Calculated properties

crystal, symmetry, system, theory, remark, result, experimental value
LaRh₂GaGe, I4mm, "indium at the gallium position (In_{Ga}), 1 in every 5 substituted", r2SCAN, -, "cell parameter a 4.264 Å; lattice parameter c 10.52 Å; doped-site bond distance d_avg, averaged over the 5 nearest neighbours 2.652 Å; volumetric strain based on volume per atom 1.775 %", -
Pd₂Ni₃, R3̄m, -, MACE-MPA-0 (machine-learned potential), -, B0 183 GPa, -
chalcopyrite ZnGeAs₂, -, "platinum at the germanium position (Pt_{Ge}), 1 in every 8 substituted", HSE06, doubtful: it includes the strain energy of another functional's geometry, energy of substitution 1.2 eV, -
Cu3SbTeSe3, Cm, -, PBEsol, -, ρ 6.006 g/cm3; average nearest-neighbor distance 2.427 Å; cell parameter a 8.104 Å; length of lattice vector b 8.113 Å; lattice parameter c 6.980 Å; angle between the a and c axes of the conventional cell 125.4 °, -
Ta₂WB₆, R3̄m, -, r2SCAN, -, average volume per atom 9 Å^3/atom, -
Cs₂CaZn₂S₄, C2/m, -, HSE06, -, calculated band gap 3.6 eV, -
Cr₃C₂, Cmcm, "manganese at the chromium position (Mn_{Cr}) (site 1 of 2), 1 in every 18 substituted", AM05, -, electronic DOS in a window of about ±0.4 eV centered on the Fermi energy 0.774 states/eV per atom, -
Pb4CdSTe4, R-3m, "(11-20) surface, 6.6 Å film", r2SCAN+rVV10, -, conduction band minimum below the vacuum level 4.3 eV, -
CaCo₄P₂, P4₂/mnm, "neutral vacant phosphorus site (Va_{P}), relative to the pure elements, supercell of 28 atoms", SOGGA, doubtful: it includes the strain energy of another functional's geometry, energy of formation 4.8 eV, -
(110)-oriented Hf₅NbFe₄ surface, P4/mmm, slab thickness = 6.6 Å, HSE06, doubtful: it includes the strain energy of another functional's geometry, surface energy per unit area 1.7 J/m2, -
Ca₃MnNiO₆, R3̄c, "tin at the manganese position (Sn_{Mn}), 1 in every 4 substituted", PBEsol+DMFT, not the ground state, maximum dynamically screened moment of a d shell in the paramagnetic state 2.927 μB; highest instantaneous on-site magnetic moment of the d electrons 3.126 μB, -
Sr₄Bi₂Sb, I4̄2d, "tin at the antimony position (Sn_{Sb}), 1 in every 4 substituted", PET-OMAD-S (machine-learned potential), -, energy of substitution 1.3 eV, -
Ba₃Mg₄Zn₄, I4̄2m, "neutral magnesium-on-zinc antisite (Mg_{Zn}), simulation box of 33 atoms", r2SCAN, -, mean radial shift ⟨Δr⟩ of the defect's first neighbours (negative if inward) 0.203 Å; displacement d_max of the most displaced host atom 0.482 Å, -
(010)-oriented Ir₂Al₈Ge surface, C2/m, slab thickness = 7.1 Å, HSE06, -, electronic DOS in a window of about ±0.2 eV centered on the Fermi energy 0.314 states/eV per atom, -
Sc3Pd7, C2/m, "(100) surface, 14.1 Å film", r2SCAN, -, electronic DOS in a window of about ±0.2 eV centered on the Fermi energy 0.373 states/eV per atom, -
Zr₂Ru₂Ir₃Rh, Fmmm, -, MACE-MPA-0 (machine-learned potential), -, polycrystalline transverse sound velocity 2.896 km s⁻¹; elastic Debye temperature θD 383.4 K, -
Zr₄AuC₂As, P6̄m2, "tantalum at the zirconium position (Ta_{Zr}) (site 2 of 2), 1 in every 16 substituted", r2SCAN, -, energy of substitution 0.8 eV, -
LuPb2, I4/mmm, "(110) surface, 10.9 Å film", HSE06, -, electronic DOS in a window of about ±0.2 eV centered on the Fermi energy 0.694 states/eV per atom, -
Fe13SnGe2, P4/mmm, -, PBEsol, -, average volume per atom 12 Å^3/atom, -
ordered Mg₀.₂₅Zn₀.₇₅O, Pmc2₁, "phosphorus at the oxygen position (P_{O}) (site 3 of 4), 1 in every 16 substituted", r2SCAN, doubtful, calculated widest band gap in the vicinity of the Fermi level 0.276 eV, "Mg0.25Zn0.75O (alloy, P63mc): band gap 3.83 eV (film, optical absorption)"
(010)-oriented Sc₂BiSbO₈ surface, Cmmm, slab thickness = 3.5 Å, HSE06, -, "calculated direct gap Eg,dir 2.519 eV", -
MgPdAu₆, Fmmm, -, PET-OMAD-S (machine-learned potential), -, G_VRH 35.01 GPa; Young's modulus (Voigt–Reuss–Hill average) 97.55 GPa; Hill-averaged Poisson ratio 0.393; polycrystalline longitudinal sound velocity 3.474 km s⁻¹; polycrystalline transverse sound velocity 1.458 km s⁻¹; elastic Debye temperature θD 192.7 K, -
Hf₃VZn₈, Cm, "aluminum at the zinc position (Al_{Zn}) (site 2 of 4), 1 in every 24 substituted", BEEF-vdW, -, electronic DOS in a window of about ±0.4 eV centered on the Fermi energy 0.664 states/eV per atom; DOS spin polarization near EF -17.85 %; total spin magnetic moment of the cell 5.107 μB; maximum site-projected spin moment 2.021 μB, -
Sc4InGaN2, P-6m2, "Se substituting for N, 1 in 8", MS-B86bl, -, energy of substitution 2.0 eV, -
LaSbO4, C2/c, -, HSE06, -, ρ 6.470 g/cm3; average nearest-neighbor distance 2.022 Å; cell parameter a 7.181 Å; length of lattice vector b 11.34 Å; lattice parameter c 5.093 Å; angle between the a and c axes of the conventional cell 126.5 °, -
TaPd2Au6, C2/m, "(001) surface, 12.2 Å film", r2SCAN, doubtful, electronic DOS in a window of about ±0.2 eV centered on the Fermi energy 0.595 states/eV per atom, -
Ir7Zn, Fm-3m, "neutral Ir vacancy (next to 10 Ir and 2 Zn), 32-atom cell, Zn-rich", PBEsol, doubtful, energy of formation 1.9 eV, -
UBiTe, P4/nmm, -, SevenNet-0 (machine-learned potential), -, average volume per atom 30 Å^3/atom, -
Zr₄AlN₂, Cmcm, -, WC, doubtful: it includes the strain energy of another functional's geometry, ΔEf -1.4 eV atom⁻¹, -
(110)-oriented chalcopyrite ZnSnN₂ surface, I4̄2d, slab thickness = 8.4 Å, r2SCAN, -, valence band maximum below the vacuum level 5.5 eV, -
Pt₃Cu₂Al₃, P4mm, -, SOGGA11, -, electronic DOS in a window of about ±0.4 eV centered on the Fermi energy 0.379 states/eV per atom, -
Sc₃PTe, P2₁/m, "selenium at the tellurium position (Se_{Te}), 1 in every 6 substituted", HISS, -, electronic DOS in a window of about ±0.4 eV centered on the Fermi energy 0.502 states/eV per atom, -